{"formula": "B3 beryllium monosulfide", "xc": "r2SCAN", "density [g/cm³]": 2.36, "energy above competing phases [meV/atom]": -1230, "lab value": "density = 2.36 g/cm³ (ZnS type)"}
{"formula": "Li2PdCl6", "sg": "P-31m", "xc": "vdW-DF-cx", "density [g/cm³]": 2.82, "energy above competing phases [meV/atom]": -44}
{"formula": "NdGaSi", "sg": "#109", "xc": "r2SCAN", "remark": "4f moments left out", "net magnetic moment [μB/atom]": 0.0, "lab value": "NdGaSi (tetragonal alpha-ThSi2 type, Ga/Si disordered, I41/amd): saturation moment per atom = 0.9667 μB (single crystal, 2 K, VSM magnetisation)"}
{"formula": "UO3", "sg": "Pm-3m", "case": "(100) surface", "xc": "r²SCAN+rVV10", "surface energy [J/m2]": 0.6}